We ran HSE on the neutral point defect Be_Zn (site 1 of 2) in Zn₂BeMgTe₄ (space group P3m1) (supercell of 32 atoms) and found that its calculated largest energy gap near the Fermi level is 2.655 eV and its calculated highest occupied to lowest unoccupied eigenvalue gap is 2.655 eV.
We ran GGA-PBEsol on the point defect Fe_Si in SiWO₅ (space group C2/c) (1/4 substitution) and found that its calculated largest energy gap near the Fermi level is 0.541 eV and its calculated highest occupied to lowest unoccupied eigenvalue gap is 0.541 eV.
We ran B3LYP on ThK₂F₆ (space group P-62m) and found that its calculated largest energy gap near the Fermi level is 9.114 eV and its calculated highest occupied to lowest unoccupied eigenvalue gap is 9.114 eV.
In the lab, undoped SnS2 (2H polytype, hexagonal layered, P-3m1) shows a band gap of 2.48 eV (single crystal, 0 K, FTIR optical absorption). We ran HSE on the point defect Ru_Sn in tin disulfide (space group I4₁/amd) (1/8 substitution) (remark: doubtful: the cell isn't fully relaxed) and found that its calculated largest energy gap near the Fermi level is 0.850 eV, its calculated highest occupied to lowest unoccupied eigenvalue gap is 0.850 eV, its total spin moment per cell is 2 Bohr magnetons and its largest local magnetic moment (spin contribution) is 1.413 Bohr magnetons.
When the neutral point defect Vac_Se (next to 6 Sn) in Sn₂SrSe₃ (space group P-3m1) (supercell of 24 atoms) is calculated with r²SCANh, the calculated largest energy gap near the Fermi level is 1.213 eV and the calculated highest occupied to lowest unoccupied eigenvalue gap is 1.213 eV.
When Bi₂Ge₃O₉ (space group P6₃/m) is calculated with HISS, the calculated largest energy gap near the Fermi level is 5.188 eV and the calculated highest occupied to lowest unoccupied eigenvalue gap is 5.188 eV.
When Al substituting for Pb (site 3 of 3) in Pb4Hf3TiO12 (space group Pm) (1 in 8) is calculated with BEEF-vdW, the calculated largest energy gap near the Fermi level is 1.846 eV and the calculated highest occupied to lowest unoccupied eigenvalue gap is 1.021 eV.
We ran B3LYP on the point defect In_Mo (next to 3 S and 3 Se) in Mo₂W₂S₅Se₃ (space group Cm) (1/4 substitution) (remark: doubtful) and found that its calculated largest energy gap near the Fermi level is 0.637 eV and its calculated highest occupied to lowest unoccupied eigenvalue gap is 0.637 eV.
When the point defect Se_Br in NaIBr₂ (space group P6₃/mmc) (1/16 substitution) is calculated with r²SCANh, the calculated largest energy gap near the Fermi level is 1.394 eV, the calculated highest occupied to lowest unoccupied eigenvalue gap is 0.000 eV, the total spin moment per cell is 1 Bohr magnetons and the largest local magnetic moment (spin contribution) is 0.311 Bohr magnetons.
When CdMgGe₂P₄ (space group I-4) is calculated with HSE, the calculated largest energy gap near the Fermi level is 2.184 eV and the calculated highest occupied to lowest unoccupied eigenvalue gap is 2.184 eV.
We ran HSE on the neutral point defect Vac_Ge in MnNa₂GeO₄ (space group Pc) (supercell of 32 atoms) and found that its calculated largest energy gap near the Fermi level is 2.885 eV, its calculated highest occupied to lowest unoccupied eigenvalue gap is 2.885 eV, its total spin moment per cell is 16 Bohr magnetons and its largest local magnetic moment (spin contribution) is 3.277 Bohr magnetons.
We ran HSE on Bi substituting for Te (next to 1 Cd, 1 Hg and 2 Mg) in Mg2CdHgTe4 (space group Amm2) (1 in 16) (remark: doubtful: a missing or small moment may come from starting with too little spin, or none) and found that its calculated largest energy gap near the Fermi level is 1.104 eV, its calculated highest occupied to lowest unoccupied eigenvalue gap is 0.000 eV, its total spin moment per cell is 0.000 Bohr magnetons and its largest local magnetic moment (spin contribution) is 0.000 Bohr magnetons.
Measurements on undoped Cu2ZnGeS4 (kesterite, I-4) find an optical gap of 1.85 eV (powder, 298 K, direct-transition Tauc plot, synthesized with 5% sulfur excess, diffuse reflectance). We ran GGA-PBEsol on the point defect Cd_Cu (site 1 of 2) in kesterite copper zinc germanium sulfide (1/8 substitution) and found that its calculated largest energy gap near the Fermi level is 0.391 eV and its calculated highest occupied to lowest unoccupied eigenvalue gap is 0.000 eV.
When Li3LuBr6 (space group C2) is calculated with HSE, the calculated largest energy gap near the Fermi level is 5.839 eV and the calculated highest occupied to lowest unoccupied eigenvalue gap is 5.839 eV.
We ran HSE on the neutral point defect Ge_Si (site 2 of 2) in ordered Sn₀.₂₅Si₀.₂₅Ge₀.₅ (space group Pmc2₁) (supercell of 32 atoms) and found that its calculated largest energy gap near the Fermi level is 0.278 eV and its calculated highest occupied to lowest unoccupied eigenvalue gap is 0.278 eV.
When the neutral point defect Vac_Te (site 2 of 3) in Zn₂Pb₃S₂Te₃ (space group Cm) (supercell of 30 atoms) is calculated with PBE0, the calculated largest energy gap near the Fermi level is 1.521 eV and the calculated highest occupied to lowest unoccupied eigenvalue gap is 1.521 eV.